formula & symmetry & system & functional & remark & result & experiment \\
\hline
C1 Ge6 Sn1 & Cm, monoclinic & - & PET-OMAD-S (machine-learned potential) & - & E_f 0.3 eV/atom & - \\
L12 Mn₃Ge & - & -2% biaxial strain in the (001) plane & hybrid DFT (HSE06) & doubtful & lowest zone-centre optic mode frequency (negative when imaginary) 148.6 cm-1 & - \\
ZnGa2O4 & Imma & - & PET-OMat-S (machine-learned potential) & without LO-TO splitting & highest Γ-point phonon frequency 663 cm-1 & ZnGa2O4 (Fd-3m): highest zone-centre phonon 714 cm⁻¹ (Raman) \\
As4 Ge1 Mg2 Pb1 & I4̄, tetragonal & - & DFT (PBEsol) & without LO-TO splitting & highest Γ-point phonon frequency 298 cm-1 & - \\